Simulation summary

We ran PET-OMat-S (machine-learned potential) on MgZrIrNi (F-43m, No. 216) and found that its enthalpy of formation is -0.57 eV per atom.

We ran HISS on CuHg₂GaS₄ (I-4, No. 82) and found that its effective mass of electrons is 0.15 mₑ.

When Ti4S2Se5Te (P3m1) (on the lattice of Hf4S2Se5Te) is calculated with rVV10 (remark: without LO-TO splitting), the highest phonon wavenumber at q = 0 (without LO–TO splitting) is 273 1/cm.

When NSe₂O (P-1, No. 2) is calculated with r2SCAN+D3(BJ), the distance from nitrogen to the furthest atom in its first coordination sphere is 1.817 Å.

We ran PBEsol on Be₅Ti (P6/mmm, No. 191) and found that its lowest optical-branch frequency at the BZ center (negative for an imaginary mode) is 286.9 1/cm, its ab-plane electron-phonon resistivity at room temperature is 27.46 uOhm cm, its phonon resistivity ρph parallel to c at room temperature is 31.23 uOhm cm, its electron-phonon coupling constant λ is 0.340 and its electronic mean free path ℓ at room temperature is 7.875 nm.

We ran HSE06+D3 on gamma-indium(II) selenide (R3m, No. 160) (remark: without LO-TO splitting) and found that its highest phonon wavenumber at q = 0 (without LO–TO splitting) is 230 1/cm. In experiments on InSe (R3m), the highest zone-centre phonon is 227 cm⁻¹ (gamma (layered), Raman).

When strontium aluminum niobate (Sr₂AlNbO₆) (P4/mmm, No. 123) is calculated with PBEsol, the enthalpy of formation is -3.05 eV per atom.

We ran revM11 on KNaTl₂I₄ (P2/m, No. 10) (-1.5% [100] uniaxial strain) and found that its calculated Eg^dir is 7.698 eV.

We ran PBEsol on Hf₂Rh₂AsP (P-4m2, No. 115) and found that its elastic Debye temperature θD is 307.4 K.

We ran HSE06 on ordered Mg₀.₂Cd₀.₈S (R3m, No. 160) ((11-20) plane strained biaxially by -3.6%, remaining dimensions unchanged) and found that its ⟨dNN⟩ is 2.457 Å, its minimum first-shell distance around Cd is 2.481 Å and its distance from cadmium to the furthest atom in its first coordination sphere is 2.491 Å.

We ran PBEsol on Hf₂Nb₂In (I4/mmm, No. 139) and found that its ρ0λ within the basal plane is 7.617 10⁻¹⁶ Ω m², its ρλ along the c-axis is 43.66 10⁻¹⁶ Ω m², its polycrystalline Poisson's ratio ν (Hill average) is 0.316, its longitudinal sound velocity vl (polycrystalline) is 4.290 km s⁻¹, its transverse sound velocity vt of the polycrystalline aggregate is 2.226 km s⁻¹ and its elastic Debye temperature θD is 274.6 K.

We ran PBEsol on trititanium tetranitride (Ti₃N₄) (R-3m, No. 166) and found that its average volume per atom is 9.7 A^3/atom.

When PtAg₃ (Pm-3m, No. 221) (-1% [001] uniaxial strain) is calculated with rSCAN, the average volume per atom is 16.6 A^3/atom.

We ran r²SCAN on Al2Se3 (R-3) and found that its average volume per atom is 20.9 A^3/atom. When Al2Se3 (Cc) is measured, the volume is 24.63 Å³/atom (diffraction).

We ran PBEsol on TaPd₂ (Immm, No. 71) and found that its enthalpy of formation is -0.49 eV per atom.

We ran HSE06 on AuLi₂PSe₄ (I-42m, No. 121) and found that its calculated band-gap energy is 1.76 eV.